compound  space group  case  theory  remark  result  experimental value
tetragonal Pt₄GeSi  P4/mmm  -  DFT-r2SCAN  -  E_f -0.60 eV atom⁻¹  -
tetragonal Mg₄K₂Cs₂Sb₃As  I4mm  -  PET-OMat-S+D3(BJ) (machine-learned potential)  -  E_f -0.59 eV atom⁻¹  -
cubic PdAg₃  Pm3̄m  on the lattice of Ag3Cu  r2SCAN+D3(BJ)  doubtful  DOS within ~0.2 eV of EF 0.240 states/eV per atom; average electron speed at the Fermi level 10.07 10⁵ m/s  -
monoclinic ScYNa₂Se₂S₂  P2/m  -  DFT (LDA)  -  calculated band gap 1.45 eV  -
rhombohedral germanium selenide  R3̄m  -  ωB97X  doubtful  calculated band gap 3.39 eV  GeSe (Pnma): band gap = 1.13 eV (single crystal, room-temperature absorption)
monoclinic Pb₄Al₄Sc₃Y  Cm  on the lattice of YSc3Al4Ge4  DFT-PBEsol  without LO-TO splitting  top zone-centre optical mode 366 cm⁻¹  -
orthorhombic AgNiC₄N₄  Cmcm  -  r2SCAN+D3(BJ)  doubtful  electron band mass 1.25 m₀  -
orthorhombic Fe₂Sr₃O₅  Immm  -  DFT-r2SCAN  -  calculated band gap 0.00 eV  -
tetragonal PtLaGe  I4₁md  -  DFT-HSE06  doubtful: it includes the strain energy of another functional's geometry  E_f -1.24 eV atom⁻¹  -
SrPdZn  P-6m2  -  HSEsol  without LO-TO splitting  top zone-centre optical mode 189 cm⁻¹  -
monoclinic AgH₃NI  P2₁/m  -  TM  -  mean atomic volume 15.1 Å³/atom  -
tetragonal Pt₃V₅  P4̄m2  -  DFT-HSE06  -  minimum optical phonon frequency ω_min at the Γ point (imaginary modes negative) 86.28 cm⁻¹  -